First-principles data

calcium titanate-type Al2MgO4 | DFT-r2SCAN | atomic volume: 8.5 Å³ per atom; vs expt.: Al2MgO4 (Fd-3m): volume = 9.87 Å³/atom (diffraction)